DFT results

According to PET-OMAD-S (machine-learned potential), zinc blende SiGe (+3.6% equibiaxial strain in (111)) has a mean lattice thermal conductivity at 300 K of 75.27 W/(m K), a lattice thermal conductivity across the c axis at 300 K of 72.12 W/(m K), a lattice thermal conductivity along the c axis at 300 K of 81.58 W/(m K) and a mean lattice thermal conductivity at 300 K with a single isotope of each element of 100.7 W/(m K).
According to r2SCAN, hexagonal Li₃Sr₃P₂Sb (P6̄2m, #189) has a mean lattice thermal conductivity at 300 K of 2.324 W/(m K), a lattice thermal conductivity across the c axis at 300 K of 1.878 W/(m K), a lattice thermal conductivity along the c axis at 300 K of 3.216 W/(m K) and a mean lattice thermal conductivity at 300 K with a single isotope of each element of 2.333 W/(m K).
According to PET-OMAD-S (machine-learned potential), orthorhombic Cd₂HgTe₃ (Cmc2₁, #36) has a mean lattice thermal conductivity at 300 K of 1.087 W/(m K) and a mean lattice thermal conductivity at 300 K with a single isotope of each element of 1.090 W/(m K).
At the PET-OMAD-S+D3(BJ) (machine-learned potential) level, SbTeCl (P63mc) shows a mean lattice thermal conductivity at 300 K of 2.210 W/(m K), a lattice thermal conductivity across the c axis at 300 K of 2.754 W/(m K), a lattice thermal conductivity along the c axis at 300 K of 1.121 W/(m K) and a mean lattice thermal conductivity at 300 K with a single isotope of each element of 2.226 W/(m K).
According to PET-MAD-S 1.6 (machine-learned potential), tetragonal ZnAl₂Se₄ (I4̄2m, #121) has a mean lattice thermal conductivity at 300 K of 9.936 W/(m K), a lattice thermal conductivity across the c axis at 300 K of 10.53 W/(m K), a lattice thermal conductivity along the c axis at 300 K of 8.758 W/(m K) and a mean lattice thermal conductivity at 300 K with a single isotope of each element of 10.38 W/(m K).
At the PET-MAD-S 1.6 (machine-learned potential) level, orthorhombic Ga₂S₃ (Imm2, #44) shows a mean lattice thermal conductivity at 300 K of 12.97 W/(m K) and a mean lattice thermal conductivity at 300 K with a single isotope of each element of 13.23 W/(m K).
At the PBEsol level, ZnCdSe2 (P3m1) (4 + 4 superlattice) shows a mean lattice thermal conductivity at 300 K of 3.779 W/(m K), a lattice thermal conductivity across the c axis at 300 K of 4.167 W/(m K), a lattice thermal conductivity along the c axis at 300 K of 3.002 W/(m K) and a mean lattice thermal conductivity at 300 K with a single isotope of each element of 3.877 W/(m K).
According to PET-MAD-S 1.6 (machine-learned potential), orthorhombic Ta₂O₅ (Pmmn, #59) (+1% uniaxial deformation along [001]) has a mean lattice thermal conductivity at 300 K of 9.595 W/(m K) and a mean lattice thermal conductivity at 300 K with a single isotope of each element of 9.599 W/(m K). In the lab, Ta2O5 (phase not stated) shows a thermal conductivity of 0.12 W/(m K) (cross-plane, 0.5-2.0 um sputtered film on silicon).
According to r2SCAN, cubic Ga₄AsP₃ (P4̄3m, #215) has a mean lattice thermal conductivity at 300 K of 49.96 W/(m K) and a mean lattice thermal conductivity at 300 K with a single isotope of each element of 52.05 W/(m K).
According to r2SCAN, zinc blende MgSe (-2.25% equibiaxial strain in (110)) (remark: doubtful) has a mean lattice thermal conductivity at 300 K of 26.20 W/(m K) and a mean lattice thermal conductivity at 300 K with a single isotope of each element of 28.76 W/(m K).
At the PET-OMat-S (machine-learned potential) level, monoclinic AgP₂ (P2₁/c, #14) shows a mean lattice thermal conductivity at 300 K of 0.897 W/(m K) and a mean lattice thermal conductivity at 300 K with a single isotope of each element of 0.897 W/(m K). Measurements on it find a thermal conductivity of 1.2 W/(m K) (polycrystal, 295 K, less the electrons' part, lattice part of the measured thermal conductivity).
At the PET-OMat-S+D3(BJ) (machine-learned potential) level, Mg2SiO4 (P-3m1) shows a mean lattice thermal conductivity at 300 K of 9.624 W/(m K), a lattice thermal conductivity across the c axis at 300 K of 6.851 W/(m K), a lattice thermal conductivity along the c axis at 300 K of 15.17 W/(m K) and a mean lattice thermal conductivity at 300 K with a single isotope of each element of 9.828 W/(m K). In experiments on Mg2SiO4 (forsterite, Pnma), the thermal conductivity is 3.3 W/(m K) (ceramic) and the thermal conductivity is 3 W/(m K) (ceramic, 298 K).
According to r2SCAN, 3C-GeC has a mean lattice thermal conductivity at 300 K of 270.7 W/(m K) and a mean lattice thermal conductivity at 300 K with a single isotope of each element of 1110 W/(m K).
At the PET-OMAD-S (machine-learned potential) level, trigonal AlB₅N₆ (P3m1, #156) (+0.75% equibiaxial strain in (0001)) shows a mean lattice thermal conductivity at 300 K of 171.2 W/(m K), a lattice thermal conductivity across the c axis at 300 K of 221.7 W/(m K), a lattice thermal conductivity along the c axis at 300 K of 70.07 W/(m K) and a mean lattice thermal conductivity at 300 K with a single isotope of each element of 207.4 W/(m K).
At the PET-OMat-S (machine-learned potential) level, wurtzite ZnS (P6₃mc, #186) shows a mean lattice thermal conductivity at 300 K of 32.00 W/(m K), a lattice thermal conductivity across the c axis at 300 K of 31.86 W/(m K), a lattice thermal conductivity along the c axis at 300 K of 32.27 W/(m K) and a mean lattice thermal conductivity at 300 K with a single isotope of each element of 35.38 W/(m K). Experimentally, ZnS (phase not stated) has a thermal conductivity of 0.27 W/(cm K) (300 K, pulse method). Experimentally, ZnS (wurtzite, P63mc) has a thermal conductivity of 27 W/(m K) (in the basal plane). Experimentally, ZnS (zincblende, F-43m) has a thermal conductivity of 0.264 W/(cm K) (273 K).
According to PBEsol, Ga7As6P (I-4m2) (remark: doubtful) has a mean lattice thermal conductivity at 300 K of 27.00 W/(m K), a lattice thermal conductivity across the c axis at 300 K of 30.83 W/(m K) and a mean lattice thermal conductivity at 300 K with a single isotope of each element of 27.44 W/(m K).
At the r2SCAN level, orthorhombic SnHf₂SiO₈ (Cmmm, #65) (remark: doubtful: two programs disagree under PBEsol) shows a mean lattice thermal conductivity at 300 K of 18.75 W/(m K) and a mean lattice thermal conductivity at 300 K with a single isotope of each element of 18.97 W/(m K).
According to PET-MAD-S 1.6 (machine-learned potential), tetragonal B₂PAs (P4̄m2, #115) (under 8 GPa) has a mean lattice thermal conductivity at 300 K of 459.5 W/(m K), a lattice thermal conductivity across the c axis at 300 K of 493.5 W/(m K), a lattice thermal conductivity along the c axis at 300 K of 391.6 W/(m K) and a mean lattice thermal conductivity at 300 K with a single isotope of each element of 494.7 W/(m K).
According to PET-OMAD-S+D3(BJ) (machine-learned potential), monoclinic GeSiO₄ (P2₁/c, #14) has a mean lattice thermal conductivity at 300 K of 35.69 W/(m K) and a mean lattice thermal conductivity at 300 K with a single isotope of each element of 37.53 W/(m K).
According to PET-OMAD-S (machine-learned potential), tetragonal GaP (P4₂/mnm, #136) has a mean lattice thermal conductivity at 300 K of 41.40 W/(m K), a lattice thermal conductivity across the c axis at 300 K of 37.10 W/(m K), a lattice thermal conductivity along the c axis at 300 K of 50.01 W/(m K) and a mean lattice thermal conductivity at 300 K with a single isotope of each element of 42.95 W/(m K). Experimentally, GaP (F-43m) has a thermal conductivity of 110 W/(m K) (298 K, undoped). Experimentally, GaP (cubic, F-43m) has a thermal conductivity of 75.2 W/(m K) (298 K) and a thermal conductivity of 0.77 W/(cm K) (300 K).
According to r2SCAN, MgCdIn4O8 (F-43m) has a mean lattice thermal conductivity at 300 K of 14.00 W/(m K) and a mean lattice thermal conductivity at 300 K with a single isotope of each element of 14.11 W/(m K).
At the PET-OMat-S+D3(BJ) (machine-learned potential) level, rhombohedral MgZnO₂ (R3m, #160) shows a mean lattice thermal conductivity at 300 K of 44.79 W/(m K), a lattice thermal conductivity across the c axis at 300 K of 50.49 W/(m K), a lattice thermal conductivity along the c axis at 300 K of 33.37 W/(m K) and a mean lattice thermal conductivity at 300 K with a single isotope of each element of 48.95 W/(m K).
At the r2SCAN level, cubic Ga₈SbP₇ (F4̄3m, #216) (remark: doubtful) shows a mean lattice thermal conductivity at 300 K of 37.26 W/(m K) and a mean lattice thermal conductivity at 300 K with a single isotope of each element of 39.11 W/(m K).
At the r2SCAN level, MgHg2Te3 (I-4m2) (remark: doubtful: two programs disagree under PBEsol) shows a mean lattice thermal conductivity at 300 K of 0.895 W/(m K), a lattice thermal conductivity across the c axis at 300 K of 1.032 W/(m K), a lattice thermal conductivity along the c axis at 300 K of 0.623 W/(m K) and a mean lattice thermal conductivity at 300 K with a single isotope of each element of 0.903 W/(m K).